DFT results

- AlAsBiGa (R3m), (11-20) face, 4.3 Å thin film: LDA EA 3.91 eV
- BiInSb2Te6 (Cm), ultrathin sheet, 2L: LDA (remark: doubtful) EA 4.90 eV
- AlGa3InP5 (R3m), (11-20) face, 7.8 Å thin film: HSE EA 3.84 eV
- B1 barium telluride, (110) face, 4.9 Å thin film: HSE EA 1.79 eV; vs measured: BaTe (cubic, Fm-3m): electron affinity 1.43 eV (298 K)
- delafossite copper gallium oxide (R-3m), (11-20) face, 5.9 Å thin film: optB88-vdW EA 4.42 eV
- ordered Cd0.5Zn0.5Se (P3m1), (11-20) face, 4.1 Å thin film: GGA-PBEsol EA 3.59 eV
- rock-salt ScN (Fm-3m), (001) surface, 18.0 Å film: LAK EA 3.40 eV
- rock-salt SnSe (Fm-3m), (110) surface, 12.6 Å film: rev-vdW-DF2 EA 4.17 eV; vs measured: SnSe (orthorhombic (GeS-type, Pnma)): electron affinity 4.03 eV ((100) face, photoemission plus optical absorption)
- 3R-MoSSe (R3m), ultrathin sheet, 3L: r²SCAN+rVV10 (remark: doubtful) EA 5.83 eV
- baddeleyite (zirconia), (001) face, 5.3 Å thin film: HSE (remark: doubtful: a label or description may not fit the structure that was computed) EA 2.62 eV; vs measured: ZrO2 (phase not stated): electron affinity 2.4 eV
- r-boron nitride (R3m), ultrathin sheet, layer count 1: rev-vdW-DF2 EA 1.68 eV; vs measured: BN (cubic, F-43m): electron affinity -0.3 eV
- Li3N (lithium nitride) (P6/mmm), (11-20) face, 12.6 Å thin film: HSE06@PBE EA 2.74 eV
- ordered Sn0.5Ge0.5O2 (P2_1/c), (001) face, 10.2 Å thin film: HSE06@PBE EA 6.03 eV
- 1T-hafnium disulfide (P-3m1), ultrathin sheet, layer count 1: HSE06@PBE EA 4.71 eV
- MgO5Sn2 (Cmcm), (001) face, 15.3 Å thin film: GGA-PBEsol EA 5.50 eV
- As2Ga2InP (Imm2), (100) face, 8.1 Å thin film: GGA-PBE EA 3.82 eV
- CdS2Se2Zn3 (P3m1), (11-20) face, 10.0 Å thin film: revPBE EA 3.86 eV
- SnGe3 (R3m), (11-20) surface, 8.5 Å film, hydrogen-capped: RPBE EA 3.72 eV
- AlAsPTl (P3m1), (11-20) face, 6.2 Å thin film: PBE+D3 EA 4.76 eV
- NaNbO3 (R3c), (11-20) surface, 5.5 Å film: GGA-PBE EA 2.44 eV
- Al3As3BiGa (R3m), (11-20) face, 10.3 Å thin film: GGA-PBEsol EA 4.42 eV
- AsBiGaIn (P3m1), (11-20) face, 6.5 Å thin film: HSE03 EA 4.13 eV
- Al2AsBP2 (Imm2), (100) face, 3.7 Å thin film: GGA-PBE EA 3.83 eV
- 3R-indium monoselenide, ultrathin sheet, 3L: HSE06@PBE EA 4.47 eV; vs measured: InSe (layered, R3m): electron affinity 4.45 eV (few layers)